formula & symmetry & theory & calculated band gap with SOC [eV] & expt. \\
\hline
TiTa2Ge6 & C222 & DFT (r2SCAN) & 0.00 & - \\
Pu2O2S & P63/mmc & DFT (r2SCAN) & 0.00 & - \\
SnSbTeSe2 & P21/m & hybrid DFT (HSE06) & 0.00 & - \\
VNiPt4 & C2/m & DFT (r2SCAN) & 0.00 & - \\
Cs2Hg2SnBr4 & I4/mmm & hybrid DFT (HSE06) & 0.00 & - \\
CsIn2Bi2 & I4/mmm & r2SCAN+rVV10 & 0.00 & - \\
W3Te4 & R-3 & hybrid DFT (HSE06) & 0.05 & - \\
KNiSnS3 & P21/m & DFT (r2SCAN) & 0.00 & - \\
Sr2GaBiAs & P21/m & hybrid DFT (HSE06) & 0.00 & - \\
AgPtO3 & Fd-3m & DFT (r2SCAN) & 0.00 & - \\
Zr3RhIr2 & Immm & DFT (r2SCAN) & 0.00 & - \\
Pd2HfSi & Cmcm & DFT (r2SCAN) & 0.00 & - \\
BaRhIrGa2 & I-4m2 & DFT (r2SCAN) & 0.00 & - \\
Ac4N3 & R-3m & r2SCAN+rVV10 & 0.00 & - \\
LaAu3Ga2 & C2/m & DFT (r2SCAN) & 0.00 & - \\
Au4InBiSb2 & I4/mmm & hybrid DFT (HSE06) & 0.00 & - \\
SrLaAuSn & F-43m & hybrid DFT (HSE06) & 0.00 & - \\
Y3Ni3Sb4 & I-43d & hybrid DFT (HSE06) & 0.00 & - \\
BaAg2Au3 & Cmcm & DFT (r2SCAN) & 0.00 & - \\
Na2PuSnSe4 & P2/m & r2SCAN+rVV10 & 0.00 & - \\
Ag5Au4Sb & P-1 & DFT (r2SCAN) & 0.00 & - \\
SbAs & C2/m & r2SCAN+rVV10 & 0.00 & SbAs (R3m): band gap = 0 eV (metallic, no gap) \\
Ba2RhAu3In4 & P-4m2 & DFT (r2SCAN) & 0.00 & - \\
TlAcMn2O6 & Imm2 & r2SCAN+U & 0.00 & - \\
Ba3Pd8Pt & R-3m & DFT (r2SCAN) & 0.00 & - \\
lukkulaisvaaraite (Ag2Pd14Te9) & - & hybrid DFT (HSE06) & 0.00 & - \\
CaNi2Sb2 & I4/mmm & hybrid DFT (HSE06) & 0.00 & - \\
PdSiSb & P21/c & DFT (r2SCAN) & 0.00 & - \\
Ba2AgSb3 & Fmmm & hybrid DFT (HSE06) & 0.00 & - \\
Na4Ac3PuS8 & R-3m & r2SCAN+rVV10 & 0.84 & - \\
La2MgSn & P4/mmm & DFT (r2SCAN) & 0.00 & - \\
Na4Y3PaSe8 & R-3m & r2SCAN+rVV10 & 0.00 & - \\